Compound & Space group & System & Method & Cell volume per atom [Å³/atom] & observed \\
\hline
orthorhombic CaO$_3$ & Aea2, no. 41 & - & LDA & 11.3 & - \\
rhombohedral AgGaSSe & R3m, no. 160 & - & r2SCAN+D3(BJ) & 23.6 & - \\
orthorhombic Y$_2$ScInN$_4$ & Cmmm, no. 65 & [010] axis strained uniaxially by -2% & optB88-vdW & 13.5 & - \\
RbSrH2F & P4/mmm & - & WC & 21.1 & - \\
tetragonal TiMoAu & P4/nmm, no. 129 & - & LDA & 15.5 & - \\
Ta2Zr5 & I4/mmm & - & r²SCAN & 21.8 & - \\
orthorhombic Hg$_4$S$_2$SeTe & Amm2, no. 38 & - & vdW-DF-C09 & 27.9 & - \\
sphalerite (zinc(II) sulfide) & - & - & PET-OMAD-S (machine-learned potential) & 19.2 & volume 19.84 Å³/atom (diffraction) \\
triclinic Cu$_2$GaAlS$_3$Se & P1, no. 1 & - & PBEsol & 18.9 & - \\
trigonal La$_4$Y$_2$O$_9$ & P3m1, no. 156 & - & PET-OMAD-S (machine-learned potential) & 15.3 & - \\
cubic TiPtZnIn & F$\bar{4}$3m, no. 216 & - & PBEsol & 16.2 & - \\
TaSe2 & P-6m2 & -1% biaxial strain in the (0001) plane & HSE06+D3(BJ) & 20.0 & unstrained TaSe2 (P63/mmc): volume 21.58 Å³/atom (diffraction) \\
hexagonal TiMo$_2$AlC$_2$ & P6$_3$/mmc, no. 194 & - & PET-OMAD-S (machine-learned potential) & 11.9 & - \\
V2Co3 & I4/mmm & - & PBEsol & 11.1 & - \\
hexagonal LuCuGe & P6$_3$mc, no. 186 & - & r²SCAN & 17.6 & - \\
W5Mo3 & Pm & - & PBEsol & 15.8 & - \\